Simulation summary

## HfTi$_2$GeO$_8$ in No. 65
DD-RSH-CAM results
calculated band gap: 4.40 eV

## HfSiC2 in Pmc21
r2SCAN meta-GGA results
calculated band gap: 0.55 eV

## MoCu$_2$Ag in No. 123, in the MoPt$_2$Ag lattice
HISS+SOC results
calculated band gap: 0.00 eV

## Hf$_3$NbCN$_3$ in No. 156, in the Hf$_3$ZrCN$_3$ lattice
HSE06 hybrid DFT results
calculated band gap: 0.00 eV

## NaGeCl$_3$ in No. 161, +2.25% (0001) biaxial strain, out-of-plane dimension fixed
HSE06 hybrid DFT results
calculated band gap: 5.02 eV

## InGa3P4 in Pm, at 1.5 GPa
PBE0 results
calculated band gap: 2.57 eV

## La$_3$Ga$_2$ in No. 139, +3% biaxial strain parallel to (001)
HSEsol results
calculated band gap: 0.00 eV

## chalcopyrite AgInTe$_2$, -1.6% biaxial strain parallel to (100)
DFT (PBEsol) results
remark: doubtful: the gap is so narrow that the bands may be crossed or inverted
calculated band gap: 0.08 eV
measured: unstrained AgInTe2 (I-42d): band gap 1.0 eV (approximate)

## Fe6Al3VSi2 in Cmmm
HISS results
calculated band gap: 0.00 eV

## HfAu$_3$S$_4$ in No. 215
SCAN results
calculated band gap: 0.00 eV

## Sr$_3$Ga$_2$SnPb in No. 44, in the Sr$_3$Ga$_2$SnGe lattice
DFT (PBEsol) results
calculated band gap: 0.00 eV

## SiP in R-3m, +2% biaxial strain in the (0001) plane
HSE06+D3(BJ) results
calculated band gap: 0.86 eV
measured: unstrained SiP (Cmc21): band gap 1.71 eV

## AlGaSSe$_2$ in No. 9
B3LYP results
calculated band gap: 3.31 eV

## NaAcSbH in No. 187, ε_[0001] = +1%, uniaxial
WC results
calculated band gap: 0.77 eV

## Zn$_3$S$_2$Se in No. 160
MVS results
calculated band gap: 2.90 eV

## Ta$_2$CTe$_2$ in No. 166
HSE06+D3(BJ) results
calculated band gap: 0.00 eV